rhombohedral LaAlO3 (R-3c): theory against experiment

Melting point
- lab: 2110 °C, or 2383 K (perovskite)
- calculated, PET-MAD, by thermodynamic integration, by a universal potential: 2059 K

Lattice thermal conductivity at 300 K
- lab: 11.5 W/(m K) (thermal conductivity, 295 K, dc heated bar)
- lab: 0.32 W/(cm K), or 32 W/(m K) (thermal conductivity, single crystal, substrate at superconducting YBCO bolometer operating temperature)
- calculated, Boltzmann equation in the hybrid HSE06, by the Boltzmann equation in HSE06: 8.95 W/(m K)
- calculated, PET-OMat-S (machine-learned potential): 6.881 W/(m K)
- calculated, DFT (r2SCAN): 10.34 W/(m K)
- calculated, Boltzmann equation in PBEsol: 7.71 W/(m K)
- calculated, Boltzmann equation in r2SCAN: 9.96 W/(m K)
- calculated, Boltzmann equation in PET-MAD, on a structure that the potential relaxed and DFT didn't, by the Boltzmann equation in a learned potential: 11.84 W/(m K)
- calculated, DFT-PBEsol: 8.14 W/(m K)
- calculated, Boltzmann equation in the hybrid HSE06: 8.96 W/(m K)
- calculated, PET-OMAD-S (machine-learned potential): 5.975 W/(m K)
- calculated, PET-MAD-S 1.6 (machine-learned potential): 10.64 W/(m K)
- calculated, Slack's formula on r2SCAN's elastic constants: 18.8 W/(m K)

C13
- lab: 93 GPa (Brillouin scattering and ultrasound)
- calculated, vdW-DF2: 79.5 GPa
- calculated, optB86b-vdW: 99.8 GPa
- calculated, PBE0: 105 GPa
- calculated, revTPSS: 97.5 GPa
- calculated, r2SCAN+rVV10: 107 GPa
- calculated, rVV10: 95 GPa
- calculated, DFT-PBE: 85.16 GPa
- calculated, r2SCAN+D3: 106 GPa
- calculated, MACE-MPA-0+D3(BJ) (machine-learned potential): 99.97 GPa
- calculated, DFT (r2SCAN): 95.46 GPa
- calculated, DFT-PBEsol: 96.95 GPa
- calculated, hybrid DFT (HSE06): 93.57 GPa
- calculated, BLYP: 86.4 GPa
- calculated, LAK: 86.3 GPa